First-principles data

The (11-20) face of CGePb2 (R3m, No. 160) (4.1 Å slab) was studied in DFT (PBEsol) (remark: doubtful: it includes the strain energy of another functional's geometry), where its surface energy equals 0.48 J/m2.
BrCrO (Pmmn, No. 59) was studied in PBE0, where its theoretical widest gap near the Fermi level equals 3.397 eV, its theoretical gap between filled and empty levels equals 3.397 eV and its largest spin moment on one atom equals 2.956 μB.
Within PBE+D3(BJ), the (11-20) surface of SnGe (P63mc) (6.5 Å film, hydrogen-capped) (remark: doubtful: it includes the strain energy of another functional's geometry) is found to have a surface energy relative to the bulk and H2 molecules of 0.555 J/m².
Within vdW-DF2, the neutral Vac_Mg defect in a sheet of ordered Mg0.5Cd0.5Cl2 (24-site supercell) is found to have a net spin moment of the cell of 2 μB and a largest spin moment on one atom of 0.268 μB.
The neutral Vac_Sb defect in pyrargyrite Ag3S3Sb (28-site supercell) was studied in DFT (PBEsol), where its mean outward shift of the defect site's first shell of neighbours equals -0.223 Å and its largest shift of a host atom equals 0.629 Å.
The (010) surface of InAlBi2 (Amm2) (12.1 Å film) was studied in DFT (r2SCAN) (remark: doubtful), where its density of states within about 0.2 eV of the Fermi level equals 0.562 states/eV per atom.
Within HSE06@PBE, the (010) surface of Al4As3Sb (Cm) (4.1 Å film) is found to have an electron affinity of 3.44 eV.
Within DFT-LDA, the (10-10) face of hexagonal-diamond Ge (P6_3/mmc, No. 194) (H-capped slab of thickness 6.9 Å) is found to have an electron affinity of 3.06 eV.
The (001) surface of CoNi4 (C2/m) (5.2 Å film) was studied in DFT (r2SCAN) (remark: doubtful: it includes the strain energy of another functional's geometry), where its surface energy equals 2.57 J/m2.
Within HSE03, I3PbTl (Cmcm, No. 63) is found to have a theoretical band gap of 2.66 eV. Experimentally, it has an optical gap of 2.17 eV (at an unstated temperature, by optical absorption, on a single crystal).
Within MACE-MPA-0 (machine-learned potential), NbO6Pb2Zr (Fm-3m, No. 225) is found to have a bulk modulus of 158 GPa.
Within DFT (PBEsol), the neutral Vac_Pb defect in Li3Pb (Fm-3m, No. 225) (32-site supercell) is found to have a density of states within about 0.4 eV of the Fermi level of 0.326 states/eV per atom.
Within DFT-LDA, the (10-10) face of hcp Sc (P6_3/mmc, No. 194) (8.6 Å slab) is found to have a density of states within about 0.2 eV of the Fermi level of 2.082 states/eV per atom.
Ni3Pt2 (C2/m, No. 12) was studied in DFT (PBE), where its density of states within about 0.2 eV of the Fermi level equals 1.453 states/eV per atom, its spin polarisation near the Fermi level equals -66.00 % and its largest spin moment on one atom equals 0.750 μB.
B1 SSr was studied in DFT (PBE), where its lattice constant a equals 6.062 Å, its density equals 3.569 g/cm³, its mean distance to the nearest neighbour equals 3.031 Å and its mean distance from S to its 6 nearest neighbours equals 3.031 Å. Experiment gives it a = 6.024 Å (rock-salt (B1)) and a density of 3.643 g/cm³.
Within PET-MAD-S 1.6 (machine-learned potential), the (010) face of ordered Sn0.25Si0.75 (Fmm2, No. 42) (H-capped slab of thickness 14.5 Å) is found to have a surface energy relative to the bulk and H2 molecules of 0.383 J/m².